Calculated properties

We ran DFT (r2SCAN) on Ni3In3Ga4 in Im-3m and found that its volume is 16.6 Å³/atom.

We ran DFT (r2SCAN) on orthorhombic dimanganese boride and found that its volume is 9.2 Å³/atom. Measurements on Mn2B (I4/mcm) find a volume of 9.29 Å³/atom (diffraction).

When AcHCl2 in P63/mmc is calculated with hybrid DFT (HSE06), the volume is 27.5 Å³/atom.

We ran DFT (PBE) on Li7Ga2 in P-3m1 and found that its volume is 16.3 Å³/atom.

When CuFe4S4 in Pmm2 is calculated with r2SCAN+rVV10, the volume is 17.0 Å³/atom.

We ran DFT (r2SCAN) on chalcopyrite beryllium silicon nitride and found that its volume is 8.3 Å³/atom. In experiments on BeSiN2 (Pna21), the volume is 8.36 Å³/atom (diffraction).

We ran DFT (PBE) on Mg2NBr in Pna2_1 and found that its volume is 19.8 Å³/atom.

When LaLuAl2O6 in R3 is calculated with DFT (r2SCAN), the volume is 10.5 Å³/atom.

When Cs3AlF6 in Fm-3m is calculated with DFT (PBE), the volume is 20.9 Å³/atom. Experimentally, it has a volume of 20.26 Å³/atom (diffraction).

When half-Heusler MnPdSb in F-43m is calculated with DFT (PBE), the volume is 20.1 Å³/atom. In experiments on it, the volume is 20.16 Å³/atom (diffraction).

We ran DFT (r2SCAN) on Ba5PdCd2 in Fmmm and found that its volume is 42.0 Å³/atom.

When CeOCl in P4/nmm is calculated with r2SCAN+rVV10, the volume is 18.7 Å³/atom. As measured, it has a volume of 19.08 Å³/atom (diffraction).

We ran r2SCAN+rVV10 on Hg3Te2Se in P31 and found that its volume is 29.3 Å³/atom.

We ran r2SCAN+D3 on MgGa2Se4 (magnesium gallium selenide) in Pc and found that its volume is 25.0 Å³/atom.

We ran rev-vdW-DF2 on TaNbC in P3m1 and found that its volume is 13.9 Å³/atom.

We ran hybrid DFT (HSE06) on cubic perovskite potassium magnesium hydride and found that its volume is 12.8 Å³/atom. Experiment gives it a volume of 13.04 Å³/atom (diffraction).

We ran r2SCAN+rVV10 on VFeNi6 in P4/mmm and found that its volume is 10.7 Å³/atom.

When orthorhombic sodium tetrafluoroborate is calculated with DFT (r2SCAN), the volume is 11.6 Å³/atom. In the lab, it shows a volume of 12.11 Å³/atom (diffraction).

We ran r2SCAN+U on NiMo2O6 in Pbcn and found that its volume is 10.9 Å³/atom.

We ran DFT (r2SCAN) on Hf5TaSn2B in Amm2 and found that its volume is 19.4 Å³/atom.

We ran r2SCAN+U on K2CrTcO6 in Fm-3m and found that its volume is 11.5 Å³/atom.

We ran DFT (r2SCAN) on LaSc2N3 in P-3m1 and found that its volume is 13.6 Å³/atom.

When Li7Fe9O16 in P1 is calculated with r2SCAN+U, the volume is 11.2 Å³/atom.

We ran DFT (PBE) on Sr4V3O9 in Immm and found that its volume is 13.1 Å³/atom.

We ran DFT (r2SCAN) on KCrH3 in Pm-3m and found that its volume is 11.7 Å³/atom.

We ran DFT (r2SCAN) on CuN2I in Pmma and found that its volume is 23.5 Å³/atom.

We ran r2SCAN+U on MnB2O4 in Ama2 and found that its volume is 8.4 Å³/atom.

When K2MgCoF6 in Fm-3m is calculated with DFT (r2SCAN), the volume is 13.0 Å³/atom.

We ran DFT (PBE) on Y3Pt4In4 in Immm and found that its volume is 22.1 Å³/atom.

We ran r2SCAN+U on MoBO4 in I4_1/amd and found that its volume is 8.9 Å³/atom.

When TmMg5In3 in Amm2 is calculated with DFT (r2SCAN), the volume is 23.3 Å³/atom.

We ran DFT (r2SCAN) on W6Ni3Si4 in C2/m and found that its volume is 12.9 Å³/atom.